Calculated properties

| crystal | space group | case | method | remark | result | expt. |
|---|---|---|---|---|---|---|
| LiNd$_2$S$_3$ | C2/m, #12 | - | r2SCAN meta-GGA | 4f moments left out | magnetization M 0.0 Bohr magnetons per atom | - |
| InAl$_3$N$_4$ | Cm, #8 | - | r2SCAN meta-GGA | - | ΔE$_f$ -1.2 eV atom⁻¹ | - |
| TbCuOS | P4/nmm, #129 | - | r2SCAN meta-GGA | - | mass per unit volume 7.39 g/cm^3; formation energy with respect to competing phases 26 meV atom⁻¹ | - |
| IrGa$_2$ | Cmcm, #63 | - | r2SCAN+rVV10 | - | bulk modulus B 186 GPa | - |
| La$_6$Ir$_2$O | P2$_1$/c, #14 | - | r2SCAN meta-GGA | - | bulk modulus B 53 GPa | - |
| Sr$_3$Ta$_4$O$_{12}$ | Im$\bar{3}$, #204 | - | r2SCAN meta-GGA | - | G 112 GPa; E-modulus 281 GPa | - |
| 8H-Ba$_2$CrTaO$_6$ | - | - | HSE06 hybrid DFT | - | theoretical smallest direct band-gap energy E$_g$,dir 3.87 eV | - |
| LaCu$_3$Cr$_4$O$_{12}$ | Im$\bar{3}$, #204 | - | r2SCAN+U | - | ΔE$_f$ -2.0 eV atom⁻¹ | - |
| AgAuO$_2$ | P2$_1$/c, #14 | - | r2SCAN meta-GGA | - | mass per unit volume 9.67 g/cm^3; formation energy with respect to competing phases -45 meV atom⁻¹; cohesive energy 3.22 eV atom⁻¹ | - |
| Zr5Si2Sb2 | Cmce | - | G0W0 from r2SCAN | - | G0W0 electron lifetime at 2 eV 6.3 fs; inelastic mean free path (IMFP) of 2 eV electrons from G₀W₀ 2.0 nm; inelastic mean free path (IMFP) of 5 eV electrons from G₀W₀ 0.3 nm; G0W0 quasiparticle lifetime of holes 2 eV below the Fermi level 7.6 fs; inelastic mean free path (IMFP) of 2 eV holes from G₀W₀ 1.2 nm | - |
| In$_4$Se$_3$S | Cm, #8 | - | r2SCAN+rVV10 | - | bulk modulus B 28 GPa | - |
| YVO$_4$ (yttrium orthovanadate) | I4$_1$/amd, #141 | - | r2SCAN meta-GGA | - | κ$_{ph}$,a (300 K, r2SCAN BTE) 8.07 W/m·K; κ$_{lat}$,b (300 K, BTE, r2SCAN) 8.07 W/m·K; c-axis lattice thermal conductivity at room temperature from the Boltzmann transport equation with r2SCAN 11.46 W/m·K; phonon mean free path at 50% cumulative lattice thermal conductivity at room temperature (BTE, r2SCAN) 24.9 nm; isotropic average of the lattice thermal conductivity tensor at room temperature without isotopic disorder (phonon Boltzmann equation, r2SCAN meta-GGA) 9.21 W/m·K; four-phonon contribution to the total scattering rate of heat-carrying phonons at room temperature (BTE, r2SCAN) 8.2 % | thermal conductivity 8.9 W/(m K) (in the basal plane, 295 K, quasi-one-dimensional flash method), thermal conductivity 9.5 W/(m K) (single crystal, along c, undoped, approximate literature average) |
| SrSb2O(BO3)2 | P63/m | - | r2SCAN+rVV10 | - | mass per unit volume 4.95 g/cm^3; formation energy with respect to competing phases 65 meV atom⁻¹; cohesive energy 5.62 eV atom⁻¹ | - |
| Ca$_2$Ti$_3$O$_8$ | C2/m, #12 | gap: HSE06, wavelength: 589, thickness: 500 | r2SCAN meta-GGA | - | theoretical Kane energy E$_P$ of the lowest direct interband transition 0.18 eV | - |
| Ba$_2$CdSe$_3$ | Pnma, #62 | (101) slab | r2SCAN+rVV10 | - | surface energy γ 0.6 J/m2 | - |
| MgIn$_2$SnAs$_4$ | I$\bar{4}$2m, #121 | - | r2SCAN+rVV10 | - | volume 28 Å³ per atom | - |
| Mg$_3$ZnO$_4$ | Pmn2$_1$, #31 | - | Boltzmann equation in the hybrid HSE06 | - | proportion of lattice thermal conductivity due to interband phonon tunnelling at room temperature (Boltzmann transport, HSE06) 1.13 %; lattice thermal conductivity anisotropy ratio κ$_{max}$/κ$_{min}$ at room temperature (BTE, HSE06) 1.23; lowest directional lattice thermal conductivity at room temperature from the Boltzmann transport equation with HSE06 29.33 W/m·K; average phonon broadening relative to mode frequency at room temperature from the BTE with the HSE06 hybrid functional 0.61 %; Tr(κ$_{ph}$)/3 at room temperature at the HSE06 level 32.2 W/m·K | - |
| M'-type terbium tantalate | - | temperature: 300 | Boltzmann equation in r2SCAN | - | direction-averaged lattice contribution to the thermal conductivity at room temperature from Boltzmann transport theory at the r2SCAN level 7.30 W/m·K; smallest principal value of the lattice thermal conductivity tensor at room temperature calculated with the r²SCAN functional 5.36 W/m·K; highest-to-lowest directional ratio of lattice thermal conductivity κ$_l$ at room temperature obtained by solving the BTE with r2SCAN force constants 1.69; mean ratio of phonon line width to phonon frequency at room temperature (DFT-BTE, r2SCAN) 1.85 %; fractional contribution of intermode tunnelling to κ$_{ph}$ at room temperature from the phonon Boltzmann equation in r2SCAN 4.16 % | - |
| Li2W2O7 | P-1 | - | HSE06 hybrid DFT | without LO-TO splitting | highest phonon wavenumber at q = 0 (without LO–TO splitting) 1010 cm⁻¹ | highest zone-centre phonon 966 cm⁻¹ (powder, Raman spectroscopy) |
| Nb2CuSi2 | P4/mbm | spin-orbit: if heavy | r2SCAN with the coupling to phonons | - | electronic heat capacity coefficient calculated with r2SCAN, after any correction for spin-orbit interaction 19.24 mJ/(mol K²) | - |
| LiBe$_2$GaTe$_4$ | I$\bar{4}$2m, #121 | - | r2SCAN meta-GGA | - | ΔE$_f$ -0.6 eV atom⁻¹ | - |
| Ga$_3$SiCN$_3$ | Pm, #6 | (010) slab | r2SCAN meta-GGA | may be polar | surface energy γ 2.4 J/m2 | - |
| LaCdSbO | P4/nmm, #129 | - | HSE06 hybrid DFT | - | ΔE$_f$ -1.8 eV atom⁻¹ | - |
| CaNb$_2$O(P$_4$O$_{13}$)(P$_2$O$_7$) | C2/m, #12 | - | r2SCAN meta-GGA | - | ΔE$_f$ -2.5 eV atom⁻¹ | - |
| K$_3$Nb$_8$O$_{10}$F$_4$ | P4mm, #99 | (001) slab | r2SCAN meta-GGA | - | surface energy γ 0.2 J/m2 | - |
| AgHg2AlS4 | I-42m | - | r2SCAN meta-GGA | - | theoretical band-gap energy 0.9 eV | - |
| Zn$_3$(AsO$_4$)$_2$ (zinc orthoarsenate) | P2$_1$/c, #14 | - | r2SCAN+rVV10 | - | magnetization M 0.0 Bohr magnetons per atom | - |
| YNiAl$_4$ | Cmcm, #63 | - | r2SCAN meta-GGA | - | ΔE$_f$ -0.6 eV atom⁻¹ | formation enthalpy -327 kJ/mol (high-temperature direct synthesis calorimetry) |
| CdI2-type titanium ditelluride | - | - | r2SCAN meta-GGA | - | imaginary part of the interband dielectric function averaged over 800–2500 nm 22.0; ⟨σ$_{abs}$⟩/V over the 700–1350 nm band for a small sphere in H₂O 6.7 μm² per μm³; ⟨σ$_{abs}$⟩/V over the 400–700 nm band for a small sphere in H₂O 14.6 μm² per μm³ | - |
| K3SbS4 | Cmc21 | - | r2SCAN+rVV10 | - | G 5 GPa; E-modulus 15 GPa | - |
| black phosphorus (P) | Cmce | - | HSE06 hybrid DFT | - | theoretical smallest direct band-gap energy E$_g$,dir 0.67 eV | band gap 0.28 eV (black phosphorus (orthorhombic, layered), 12 K, FTIR reflectivity) |
| Lu$_3$Au$_3$Bi$_4$ | I$\bar{4}$3d, #220 | temperature: 300, mass of: Lu, mass: 150.4 | Boltzmann equation in the hybrid HSE06, with Lu's mass set to 150.4 | - | off-diagonal share of the phonon thermal conductivity at room temperature in an HSE06 BTE calculation with the mass of one atomic species changed 16.15 %; 4ph share of the total scattering rate of heat-carrying phonons at room temperature (HSE06 phonon BTE, mass substitution on one element) 6.3 %; Λ$_{50}$% of κ$_L$ accumulation (300 K, BTE, HSE06, one element's mass changed) 29.0 nm; lattice thermal conductivity along the a axis at room temperature from the Boltzmann transport equation using HSE06, with the mass of one element altered 0.89 W/m·K; lattice thermal conductivity along the b axis at room temperature from the Boltzmann transport equation in HSE06 with the atomic mass of one element changed 0.89 W/m·K; κ$_{ph}$ parallel to c at room temperature from the Peierls–Boltzmann equation at the HSE06 level, with one element assigned a different mass 0.89 W/m·K | - |